[DFT (PBEsol)] LiI (Fm-3m) (remark: doubtful: the result may have an error that comes from the set-up or the analysis): electron effective mass m* = 0.45 m0
[PET-MAD-S 1.6 (machine-learned potential)] cubic OsSi (Pm-3m, no. 221): atomic volume = 12.6 Å^3/atom [lab value: OsSi (P213): volume = 13.22 Å³/atom (diffraction)]
[DFT-LDA] tetragonal CaMgO2 (calcium magnesium oxide) (P4/mmm, no. 123) (remark: doubtful: it includes the strain energy of another functional's geometry): ΔE_mix vs. Fm-3m CaO and Fm-3m MgO = 147.6 meV atom⁻¹
[r2SCAN meta-GGA] tetragonal CN2Ti2V (I4/mmm, no. 139) (remark: without LO-TO splitting): highest Γ-point phonon frequency = 692 cm⁻¹
[PW91] wurtzite ZnO (P63mc), -1.5% biaxial strain in the (0001) plane, other dimensions held: strain-induced change in total energy = 5.940 meV atom⁻¹, average of the two in-plane principal stresses (tension taken as positive) = -4.799 GPa
[DFT (PBEsol)] rutile iridium dioxide, at 4.5 GPa: bulk resistivity at room temperature = 7.6 μΩ·cm [lab value: IrO2 (rutile, P42/mnm) at ambient pressure: resistivity = 49 μΩ cm (300 K)]
[MS2] cubic BP (boron phosphide) (Fm-3m, no. 225): density of states within about 0.2 eV of the Fermi energy = 0.362 states/eV per atom, average Fermi velocity = 11.11 10⁵ m/s, energy difference ΔE with respect to the wurtzite phase = 1273 meV atom⁻¹
[PET-OMat-S (machine-learned potential)] D03 AlCu3, +2.4% biaxial strain in the (001) plane, other dimensions held: strain-induced change in total energy = 11.10 meV atom⁻¹, average of the two in-plane principal stresses (tension taken as positive) = 5.663 GPa